Computed values

r2SCAN predicts that Mg4GaPb5 [P4/mmm] has a density of states N(E) averaged over approximately E_F ± 0.2 eV of 0.407 states/eV per atom.
SCAN gives MoRu4Ge3 [I4/mmm] a density of states N(E) averaged over approximately E_F ± 0.2 eV of 0.434 states/eV per atom and a maximum atom-resolved spin moment of 1.284 μB.
HSE03 predicts that WCo4Al [F-43m] (remark: doubtful: the cell isn't fully relaxed) has a lowest optical phonon frequency at Γ (imaginary shown as negative) of -296.1 1/cm.
PBEsol predicts that Pb3STe2 [Immm] has a volume of 30.8 A^3/atom.
OFR2 predicts that TiGa7 [Fm-3m] (in the TiAl7 lattice) has a computed E_g of 0.00 eV.
HSE06+D3 predicts that 1T-HfSe2 [P-3m1] (+4.5% uniaxial strain along [1-100]) has a computed lowest direct bandgap of 1.913 eV, a hole conductivity effective mass (directional harmonic mean) of 0.266 m_0 and a uniaxial tensile stress (negative in compression) of 4.810 GPa. In the lab, unstrained HfSe2 (1T, P-3m1) shows a smallest direct gap of 2.02 eV (reflectivity).
HSE06 predicts that rhombohedral BN ([1-100], [11-20] shear strain component = +3%) has a computed lowest direct bandgap of 6.108 eV. In the lab, BN (hexagonal (h-BN), P63/mmc) shows a smallest direct gap of 6.4 eV (film, 300 K, photocurrent spectroscopy).
LDA predicts that HfWS4 [C2/m] has a volume of 18.0 A^3/atom.